TiFe2Ga (space group No. 225), +0.75% biaxial strain parallel to (001)
functional: PBEsol
average volume per atom: 12.0 A^3/atom
expt.: unstrained TiFe2Ga (Fm-3m): volume = 12.54 Å³/atom (diffraction)

BaFeRhO6 (space group No. 149), pressurized to 1.5 GPa
functional: vdW-DF-cx
remark: doubtful
average volume per atom: 13.6 A^3/atom

Ba2PbZr3O9 (space group No. 5), +2.4% biaxial strain parallel to (100)
functional: r2SCAN
average volume per atom: 15.3 A^3/atom

Ni3Al2 (space group No. 127), pressurized to 6 GPa
functional: PBEsol
average volume per atom: 11.6 A^3/atom

YCu2AlGa (space group No. 107), pressurized to 10 GPa
functional: vdW-DF2
average volume per atom: 16.8 A^3/atom

BaSe (space group No. 194)
functional: HSE06
average volume per atom: 44.2 A^3/atom
expt.: BaSe (Fm-3m): volume = 35.94 Å³/atom (diffraction)

Zr6N (space group No. 162), uniaxial [11-20] strain of -1%
functional: r2SCAN
average volume per atom: 20.6 A^3/atom

WTlF6 (space group No. 148)
functional: PBEsol
average volume per atom: 24.5 A^3/atom